Calculated properties

crystal; space group; system; method; result; measured
SiF4; I-43m, No. 217; -; GLLB-SC; calculated direct gap E_g,dir 14.49 eV; -
RbTlIn2Cl4; P2/m; -; HSE; calculated direct gap E_g,dir 2.918 eV; -
Ga4AlAs3Sb2; R3m; -; HISS; "calculated direct gap E_g,dir 0.747 eV; reciprocal of the direction-averaged inverse hole effective mass 0.173 m_0"; -
RbLaPbF6; P3; on the lattice of CsLaPbF6; GGA-PBEsol; calculated direct gap E_g,dir 5.038 eV; -
GaSb; P42/mnm; -; HISS; calculated direct gap E_g,dir 1.260 eV; GaSb (zincblende, F-43m): band gap = 0.81 eV (4 K)
calcium aluminum vanadium oxide Ca2AlVO6; Fm-3m, No. 225; -; DFT-LDA; calculated direct gap E_g,dir 1.226 eV; -
HfS2; P21/c; -; GGA-PBEsol; calculated direct gap E_g,dir 1.118 eV; -
Be4Si3CN8; C2; -3.6% uniaxial strain along [001]; HSE; calculated direct gap E_g,dir 4.981 eV; -
Na2Pt; Fm-3m; -; TASK; calculated direct gap E_g,dir 1.555 eV; -
Zn2SnSiAs4; I-42m; -1.6% biaxial strain in the (001) plane; HISS; "calculated direct gap E_g,dir 1.284 eV; E_strained − E_unstrained 4.680 meV per atom; mean in-plane normal stress in the tension-positive convention -2.079 GPa"; -
Ga5AgS8; F-43m; -; HSE; calculated direct gap E_g,dir 1.183 eV; -
Hg3BeS2Se2; Fmm2, No. 42; (001)-plane biaxial strain: +2%, cell clamped out of plane; r2SCANh; "calculated direct gap E_g,dir 1.010 eV; E_strained − E_unstrained 7.590 meV per atom; mean in-plane normal stress in the tension-positive convention 2.427 GPa"; -
InScO3; P63/mmc; on the lattice of InGaO3; HSE; calculated direct gap E_g,dir 4.673 eV; -
tin silicide SnSi9; I-4, No. 82; -; MS1; calculated direct gap E_g,dir 1.672 eV; -
4H-ZnS; P63mc; -0.8% uniaxial strain along [0001]; HSE; calculated direct gap E_g,dir 3.468 eV; unstrained ZnS (4H, P63mc): band gap = 3.85 eV
Cd2MgPClI2; Pm, No. 6; same cell size and shape as MgCd2AsClI2; DD-r2SCANH; calculated direct gap E_g,dir 3.226 eV; -
scandium molybdenum nitride ScMoN3; Ama2, No. 40; +1.5% (100) biaxial strain; DFT-LDA; calculated direct gap E_g,dir 1.236 eV; -
Mg5S4Te; I-4m2, No. 119; (001)-plane biaxial strain: +2.25%, cell clamped out of plane; HSE; "calculated direct gap E_g,dir 2.777 eV; E_strained − E_unstrained 8.708 meV per atom; mean in-plane normal stress in the tension-positive convention 2.415 GPa"; -
magnesium silver gallium selenide MgAgGaSe3; Cm, No. 8; -; evGW0@r2SCAN; calculated direct gap E_g,dir 1.656 eV; -
fluorite CdF2; Fm-3m; -; GW (G0W0 from PBE); calculated direct gap E_g,dir 6.154 eV; smallest direct gap = 8.4 eV
Zn2Mg3Se2Te3; Imm2, No. 44; -; rev-vdW-DF2+U; calculated direct gap E_g,dir 1.643 eV; -
titanium iron phosphide Ti2Fe3P2; R3m, No. 160; -; r²SCAN; calculated direct gap E_g,dir 1.187 eV; -
PbGe3Si2N8; R-3m, No. 166; -; LDA+SOC; calculated direct gap E_g,dir 0.755 eV; -
Co2SbAsS2; P21; +3% uniaxial strain along [001]; HSE; "calculated direct gap E_g,dir 1.767 eV; E_strained − E_unstrained 11.89 meV per atom; σ (uniaxial, tension positive) 8.012 GPa"; -
chalcopyrite InLiTe2; -; +2.4% (110) biaxial strain; HSE; calculated direct gap E_g,dir 2.097 eV; unstrained InLiTe2 (chalcopyrite, I-42d): band gap = 1.46 eV
ScGaAl2N4; Cmmm; -1.5% uniaxial strain along [100]; HSE; "calculated direct gap E_g,dir 3.633 eV; E_strained − E_unstrained 2.839 meV per atom; σ (uniaxial, tension positive) -6.623 GPa"; -
Zn3HgS2Se2; Pm, No. 6; [100] axis strained uniaxially by +1%; DD-PBE0+SOC; calculated direct gap E_g,dir 1.707 eV; -
Sn5SSe3Te; R3m, No. 160; -; HISS; calculated direct gap E_g,dir 0.442 eV; -
Ga2ZnGeN4; I-42m, No. 121; -; HSE; calculated direct gap E_g,dir 2.990 eV; Ga2ZnGeN4 (alloy, P63mc): band gap = 3.02 eV
lead cadmium telluride Pb4CdTe5; I4/mmm, No. 139; -; DSH; calculated direct gap E_g,dir 1.140 eV; -
Ge5Si3; P-43m, No. 215; -; HSE03; calculated direct gap E_g,dir 0.923 eV; -
Pb5SeTe4; C2/m, No. 12; (010)-plane biaxial strain: +3%, cell clamped out of plane; HSE; "calculated direct gap E_g,dir 1.194 eV; E_strained − E_unstrained 17.75 meV per atom; mean in-plane normal stress in the tension-positive convention 2.643 GPa"; -